Computed values

| compound | symmetry | theory | remark | result | observed |
|---|---|---|---|---|---|
| GeSi5 | P31m | GFN1-xTB (tight binding) | - | volume 22.4 Å³/atom | - |
| HfGeO4 | Pnc2 | SevenNet-0 (machine-learned potential) | - | volume 10.9 Å³/atom | HfGeO4 (I41/a): volume 10.34 Å³/atom (diffraction) |
| NbWMo2 | Fm-3m | GGA-PBE | doubtful: it includes the strain energy of another functional's geometry | energy of formation -0.10 eV/atom | - |
| Hg3SSeTe | Imm2 | PET-OMat-S (machine-learned potential) | without LO-TO splitting | top optical phonon 140 cm-1 | - |